HfNiAg (space group I4mm, no. 107) by r²SCAN -> resistivity times mean free path, ρλ (in the basal plane) 14.40 10⁻¹⁶ Ω m², resistivity times mean free path, ρλ (along c) 21.07 10⁻¹⁶ Ω m²
LaPdGaAl (space group R3m, no. 160) by PET-OMAD-S (machine-learned potential) -> elastic constant C44 35.16 GPa, Poisson's ratio (Hill average) 0.339, longitudinal speed of sound in a polycrystal 4.228 km/s, transverse speed of sound in a polycrystal 2.088 km/s, elastic Debye temperature 253.1 K
Nb₂TiSiC₄ (space group P3m1, no. 156), +1.6% uniaxial strain along [11-20] by HSE06 -> volume 12.8 Å³ per atom
K2HfWO6 (space group Fm-3m) by HSE06 (remark: doubtful) -> electron effective mass 0.48 electron masses
ordered Hf₀.₅Zr₀.₅Li (space group P4mm, no. 99) by WC -> volume 21.1 Å³ per atom
cubic HgTe (space group F4̄3m, no. 216), at 6 GPa by PET-OMat-S (machine-learned potential) -> volume 32.5 Å³ per atom; vs experimental value: HgTe (F-43m) at ambient pressure: volume = 33.70 Å³/atom (diffraction)
Nb₃In (space group Cmmm, no. 65) by MS-B86bl -> density of states within about 0.2 eV of the Fermi level 0.951 states/eV per atom, energy relative to the P4/mmm structure 71.62 meV/atom
BaAg₂Al (space group R3̄m, no. 166) by HSE06 -> bulk modulus 41 GPa
SnHf₂S₂Se₄ (space group C2, no. 5) by HSE06+D3(BJ) -> volume 23.6 Å³ per atom
Heusler HfPd₂In by optB88-vdW -> density of states within about 0.2 eV of the Fermi level 0.614 states/eV per atom, mean Fermi velocity 4.605 10⁵ m/s
Sn2S3Se (space group Ima2), -3% biaxial strain in the (001) plane by HSE06 -> computed band gap 1.28 eV
Ti2O (space group P42/mnm), on the lattice of Zr2O by PBEsol -> resistivity times mean free path, ρλ (along c) 13.45 10⁻¹⁶ Ω m²
Ti2Ir3Al (space group P4/mmm) by PBEsol -> elastic constant C33 371.2 GPa, elastic constant C44 107.6 GPa, Poisson's ratio (Hill average) 0.304, longitudinal speed of sound in a polycrystal 5.402 km/s, transverse speed of sound in a polycrystal 2.865 km/s, elastic Debye temperature 393.6 K
ordered Mg₀.₆Zn₀.₄O (space group C2/m, no. 12), +1.5% biaxial strain in the (010) plane by MACE-MPA-0 (machine-learned potential) -> energy relative to the unstrained cell 4.439 meV/atom, mean in-plane stress, positive in tension 4.720 GPa
Cu₂Ga₂SeSTe₂ (space group C2, no. 5) by PBEsol (remark: without LO-TO splitting) -> highest zone-center phonon 301 cm⁻¹
LiMgAu₂ (space group Cmmm, no. 65) by optB88-vdW -> density of states within about 0.4 eV of the Fermi level 0.272 states/eV per atom
SbSO (space group I4/mmm, no. 139), -1% uniaxial strain along [110] by HISS -> energy relative to the unstrained cell 1.218 meV/atom, uniaxial stress, positive in tension -2.292 GPa
Ag₂Bi₂O₂SSe (space group P4mm, no. 99) by SevenNet-0+D3(BJ) (machine-learned potential) -> elastic constant C44 24.21 GPa, Poisson's ratio (Hill average) 0.340, longitudinal speed of sound in a polycrystal 3.591 km/s, transverse speed of sound in a polycrystal 1.769 km/s, elastic Debye temperature 225.1 K
Y₃Pd₂Zn (space group P4/mmm, no. 123) by r2SCAN+SOC -> density of states within about 0.2 eV of the Fermi level 0.606 states/eV per atom
SrRhGa (space group P4/nmm, no. 129), -0.75% biaxial strain in the (001) plane by AM05 -> volume 23.3 Å³ per atom
AgCu2Br4 (space group I-4) by HSE06 -> formation energy -0.46 eV per atom
Sc₂ZnAl₃ (space group R3̄m, no. 166) by r²SCAN -> formation energy -0.52 eV per atom
YLa₂Ga₃ (space group P4/mmm, no. 123) by r²SCAN -> volume 25.4 Å³ per atom
V₄CN₃ (space group Pmm2, no. 25) by MACE-MPA-0 (machine-learned potential) -> bulk modulus 323 GPa
RbK₂OCl (space group P4/mbm, no. 127) by PBEsol -> lattice constant a 7.053 Å, lattice constant c 5.503 Å, density 2.610 g/cm³, mean distance to the nearest neighbour 2.760 Å
Mg₂PbSiP₄ (space group I4̄, no. 82), on the lattice of Mg2PbSiAs4 by PBEsol (remark: without LO-TO splitting) -> highest zone-center phonon 400 cm⁻¹
AuIrO2 (space group P63/mmc) by PBEsol (remark: doubtful) -> mean electronic relative permittivity 13.44, long-wavelength refractive index (mean over directions) 3.666
Sc2SeS (space group P63/mmc) by PBEsol -> formation energy -1.92 eV per atom
Nb₃Au₂ (space group I4/mmm, no. 139), -1.2% biaxial strain in the (001) plane by PBEsol (remark: without LO-TO splitting) -> highest zone-center phonon 250 cm⁻¹
NbRuCo2 (space group P4/mmm) by HSE06 -> volume 12.5 Å³ per atom
Zr₃PtCu₂Zn₃ (space group P6̄2m, no. 189) by PET-OMat-S (machine-learned potential) (remark: doubtful: it relaxed to a cell whose proportions differ from the given one's by over 8%) -> shear modulus (Hill average) 43.03 GPa, Young's modulus (Hill average) 116.0 GPa, elastic constant C11 191.0 GPa, elastic constant C12 81.84 GPa, elastic constant C13 117.5 GPa, elastic constant C33 135.0 GPa
CsSbO₂ (space group C2/c, no. 15) by r²SCAN (remark: without LO-TO splitting) -> highest zone-center phonon 632 cm⁻¹